Simulation summary

Formula; Symmetry; System; Theory; Average volume per atom [A^3/atom]; experimental value
La1 O4 Ta1; Pbca, no. 61; -; GGA-PBEsol; 13.6; volume = 13.66 Å³/atom (diffraction)
Ir1 Mo2 O8 W1; P2/m, no. 10; -; r²SCAN; 11.1; -
As1 Bi2 P1 Sc4; P2/m, no. 10; -3% biaxial strain in the (010) plane; MACE-MPA-0 (machine-learned potential); 22.3; -
In2Al2PAs3; Cmmm; at 4 GPa; mBEEF; 19.1; -
Fe3Pt; P4/mmm; -; GGA-PBEsol; 12.5; Fe3Pt (Pm-3m): volume = 12.97 Å³/atom (diffraction)
Co1 Ni1 Pd4 Sn2; Pmmm, no. 47; -; GGA-PBEsol; 14.7; -
Co4 Ir3 Rh1; P4mm, no. 99; at 1.5 GPa; r²SCAN; 12.6; -
Cd6 Hg1 S3 Se4; R3m, no. 160; -; r²SCAN; 22.0; -
C2 Ta1 Zr1; P-3m1, no. 164; -; MS1; 12.0; -
C8H6S2; P2_1/c, no. 14; -0.75% uniaxial strain along [001]; r2SCAN+D3(BJ); 11.4; unstrained C8H6S2 (P21/c): volume = 11.85 Å³/atom (173 K, diffraction)
Al1 Mn2 Sn1; P4/mmm, no. 123; -; MACE-MPA-0 (machine-learned potential); 15.7; -
CS2; Pbcn; at 2 GPa; optB88-vdW; 22.1; -